crystal & symmetry & system & expt. & functional & remark & result \\
\hline
Rh$_{3}$NiGa$_{2}$ & P-3m1, trigonal & [0001], [11-20] shear strain component = +0.75% & - & DFT (PBEsol) & - & density of states within about 0.2 eV of the Fermi level 0.935 states/eV per atom; largest spin moment on one atom 0.461 μB; energy relative to the unstrained cell 0.153 meV/atom; shear stress 0.504 GPa \\
Cs$_{3}$RbPd$_{2}$Te$_{4}$ & C2, monoclinic & - & - & revPBE0 & - & computed smallest direct gap 2.234 eV \\
CsAgTe & P6$_{3}$/mmc, hexagonal & - & - & HSE06 hybrid DFT & - & computed band gap 1.36 eV \\
zirconium disulfide & Fd-3m, cubic & - & - & PET-OMAD-S (machine-learned potential) & - & volume 22.6 Å³/atom \\
MgMn$_{2}$Au$_{2}$Sn & Imm2, orthorhombic & - & - & N12 & not the ground state; doubtful: it relaxed to a cell whose proportions differ from the given one's by over 8% & net moment 1.15 μB/atom \\
Sr$_{6}$Ca$_{2}$N$_{4}$Se & R3m, rhombohedral & (0001) in-plane biaxial strain of +0.8% & - & DFT-LDA & - & computed band gap 0.31 eV \\
ZnHgS$_{2}$ & Pmn2$_{1}$, orthorhombic & (001) in-plane biaxial strain of +1.5% & - & HSE06 hybrid DFT & - & computed smallest direct gap 1.510 eV \\
Bi$_{4}$S$_{4}$Br$_{2}$ICl & Fmm2, orthorhombic & - & - & r2SCAN+D3(BJ) & - & energy of formation -0.71 eV/atom \\
SrGa$_{5}$ & P6/mmm, hexagonal & - & - & rev-vdW-DF2 & - & energy of formation -0.30 eV/atom \\
NiAs-type barium oxide & - & biaxially strained by +2% in the (10-10) plane, cell otherwise fixed & unstrained BaO (Fm-3m): highest zone-centre phonon 146 cm⁻¹ (infrared TO mode) & PET-OMAD-S+D3(BJ) (machine-learned potential) & without LO-TO splitting & top optical phonon 411 cm-1 \\
InSeO3F & P21/m & - & - & SevenNet-l3i5 (machine-learned potential) & - & volume 15.8 Å³/atom \\
SrCa$_{2}$Zn$_{2}$Ga$_{2}$ & R-3m, rhombohedral & - & - & AM05 & - & density of states within about 0.2 eV of the Fermi level 0.339 states/eV per atom \\
TaMo$_{3}$ & Immm, orthorhombic & [010], [001] shear strain component = +4.5% & - & r2SCAN meta-GGA & - & lowest optical phonon at the zone centre (negative if imaginary) 163.7 cm⁻¹ \\
Ru$_{2}$AgGa$_{4}$ & I4/mmm, tetragonal & - & - & DFT (PBEsol) & - & elastic constant C33 254.3 GPa; elastic constant C44 75.58 GPa; Poisson's ratio (Hill average) 0.350 \\
Sc$_{6}$O & P-31m, trigonal & - & - & optB88-vdW & - & energy of formation -0.92 eV/atom \\
Si$_{2}$S$_{3}$O & C2, monoclinic & - & - & r2SCAN meta-GGA & - & volume 20.6 Å³/atom \\